| compound | space group | case | measured | functional | remark | computed electronic band gap [eV] |
|---|---|---|---|---|---|---|
| rhombohedral CuO$_{2}$Sc | - | at 4.5 GPa | CuO2Sc (3-layer polytype, R-3m) at ambient pressure: optical gap 3.88 eV (powder, UV-vis absorption spectra) | r²SCANh | - | 3.3 |
| tetragonal O$_{3}$PbTi | P4mm | - | - | GW (G₀W₀@PBE) | - | 3.6 |
| CoCuIn$_{2}$Li$_{4}$ | R3m | (11$\bar{2}$0) biaxial strain, ε = +1.5% | - | DFT-LDA | - | 0.0 |
| Cu$_{2}$S$_{5}$Sb$_{2}$ | P$\bar{3}$m1 | - | - | DFT-LDA | - | 0.0 |
| Al$_{2}$CNTi$_{4}$ | P$\bar{3}$m1 | (0001) biaxial strain, ε = +2.25% | - | SCAN | - | 0.0 |
| Ba$_{3}$Pb$_{2}$ | P4$_{3}$2$_{1}$2 | - | - | HSE | - | 0.6 |
| HgGaSeTe | C2 | on the lattice of InGaSeTe | - | HSE06@PBE | - | 1.3 |
| Co$_{2}$Fe$_{3}$Mn | P$\bar{3}$m1 | - | - | AM05 | - | 0.0 |
| BiIn$_{5}$Sb$_{4}$ | R3m | (0001) biaxial strain, ε = +0.8% | - | PBE+D3(BJ) | - | 0.0 |
| Bi$_{2}$CaPd$_{4}$Zr | R$\bar{3}$m | - | - | GGA-PBEsol | - | 0.0 |
| rock-salt GeSe | - | (001) biaxial strain, ε = +3% | unstrained GeSe (Pnma): band gap 1.0 eV (single crystal, optical absorption) | revPBE | - | 0.4 |
| TiPtSiGe | Pmc21 | +1.5% biaxial strain in the (001) plane | - | LAK | - | 0.0 |
| ordered ScIn$_{0.5}$Al$_{0.5}$O$_{3}$ | R3 | at 2 GPa | - | r²SCAN | - | 4.6 |
| Bi$_{2}$SeTe$_{2}$ | Cm | - | Bi2SeTe2 (kawazulite, rhombohedral tetradymite-type, R-3m): band gap 0.3 eV (single crystal, 295 K, infrared reflectance with Kramers-Kronig analysis) | PBE+D3(BJ) | - | 0.0 |
| Al$_{3}$As$_{4}$B | P$\bar{4}$3m | - | - | PW91 | - | 0.7 |
| Be$_{3}$Na$_{2}$S$_{4}$ | P$\bar{6}$m2 | (0001) biaxial strain, ε = +1.2% | - | HSE06@PBE | - | 3.5 |
| MgCd2Se3 | Cmc21 | - | - | HSEsol | - | 2.1 |
| Li$_{2}$S | P6$_{3}$/mmc | - | - | HSE06+D4 | - | 4.6 |
| ordered Mg$_{0.625}$Zn$_{0.375}$Se$_{0.75}$Te$_{0.25}$ | P1 | P1 ordering, 58% unlike pairs | - | PBE0@PBE | - | 3.3 |
| InAgF2Cl2 | P4mm | - | - | PBE+D3(BJ) | - | 0.0 |
| CuTiO2 | R3m | - | - | LDA (VWN) | - | 0.0 |
| CuH$_{2}$NaS$_{2}$ | Pccm | (010) biaxial strain, ε = -1% | - | mBJ | - | 2.7 |
| C$_{2}$N$_{2}$NbW$_{3}$ | Pmm2 | - | - | GGA-PBEsol | - | 0.0 |
| CoCuSi$_{2}$ | Pmn2$_{1}$ | biaxially strained by -2.25% in the (100) plane, cell otherwise fixed | - | GGA-PBE | - | 0.0 |
| 4H-CSi | - | initialized in form 2 of P63mc | band gap 3.26 eV (4H, 300 K) | GGA-PBEsol | - | 2.1 |
| In$_{3}$Lu | Pm$\bar{3}$m | - | band gap 0 eV (a metal, no gap) | revPBE | - | 0.0 |
| CsI$_{3}$Pb | I4/mcm | - | - | GGA-PBEsol | - | 1.5 |
| alpha-LiAlO2 | R-3m | +2% biaxial strain in the (0001) plane | - | GW (G₀W₀@PBE) | - | 8.3 |
| CdGeO2 | P4/nmm | on the lattice of CdSnO2 | - | HSEsol | - | 2.0 |
| C$_{2}$SiZr | P3m1 | lattice fixed to that of TiSiC$_{2}$ | - | GGA-PBEsol | - | 0.8 |
| MgPbS$_{2}$ | R3m | - | - | rev-vdW-DF2 | - | 1.2 |
| CuPt-ordered In2PAs | R3m | +2% biaxial strain in the (0001) plane | - | GGA-PBE | doubtful: the gap is so narrow that the bands may be crossed or inverted | 0.1 |